We ran HSE12s+SOC on Ti2WAl3 (space group P2/m) and found that its DOS near EF (about ±0.4 eV) is 0.506 states/eV per atom.
When Zn2Hg4Se5Te (space group P3m1) (+3% biaxial strain in the (10-10) plane, other dimensions held) is calculated with GGA-PBEsol, the computed band gap Eg is 0.0 eV.
When rhombohedral ordered In0.5Al0.5Sb (space group R3m) is calculated with GGA-PBEsol, the mean atomic volume is 32 Å³ per atom.
When trigonal Cs2TiF6 (cesium hexafluorotitanate(IV)) (space group P-3m1) is calculated with GGA-PBEsol, the mean atomic volume is 18 Å³ per atom. Experimentally, it has a volume of 18.59 Å³/atom (295 K, diffraction).
When monoclinic InAu2Bi intermetallic (space group Pm) is calculated with GGA-PBEsol, the lowest Γ-point phonon frequency excluding acoustic modes (imaginary reported as negative) is 26.98 cm⁻¹.
When CrCo5 (space group Cmmm) is calculated with AM05 (remark: doubtful), the DOS near EF (about ±0.2 eV) is 1.335 states/eV per atom, the spin polarisation in the vicinity of the Fermi level is -37.52 % and the largest atomic spin magnetic moment is 1.553 μ_B.
When HgZnS2 (space group P3m1) is calculated with Stillinger-Weber (force field), the mean atomic volume is 22 Å³ per atom.
We ran r²SCAN on trigonal Sn3Ge4C (space group P3m1) (+2% strain along [0001], no Poisson relaxation) and found that its E(ε) − E(0) is 4.651 meV per atom and its stress along the uniaxial loading direction (positive for tension) is 3.040 GPa.
We ran GGA-PBEsol on cubic Ta2WRh intermetallic (space group Fm-3m) (remark: without LO-TO splitting) and found that its ω_max(Γ) is 189 cm⁻¹.
We ran GGA-PBEsol on tetragonal ordered Sc0.5In0.5N (space group I4_1/amd) (ε_biax = -0.75% in the (001) plane) and found that its E(ε) − E(0) is 1.475 meV per atom and its mean in-plane stress σ∥ (positive = tensile) is -2.492 GPa.
When trigonal La3As2Bi (space group P-3m1) (in the Y3As2Bi lattice) is calculated with GGA-PBEsol, the DOS near EF (about ±0.2 eV) is 0.271 states/eV per atom.
When hexagonal Nb4N2PAs (space group P-6m2) is calculated with GGA-PBEsol, the electrical resistivity at 300 K is 46 μΩ·cm.
We ran HSE on KYIn2I5Cl (space group P1) and found that its a-axis length is 8.381 Å, its lattice parameter b is 8.685 Å, its c-axis lattice parameter is 8.483 Å, its crystal density is 3.732 g/cm³ and its ⟨dNN⟩ is 3.037 Å.
When HfNbRh6 (space group P4/mmm) is calculated with PET-OMat-S (machine-learned potential), the mean atomic volume is 15 Å³ per atom.
We ran r²SCAN on cubic platinum aluminum gallium germanide (Pt4AlGa3Ge4) (space group P-43m) (-1% uniaxial deformation along [001]) and found that its mean atomic volume is 18 Å³ per atom.
When monoclinic MoW5 intermetallic (space group C2/m) is calculated with r²SCAN (remark: without LO-TO splitting), the ω_max(Γ) is 257 cm⁻¹.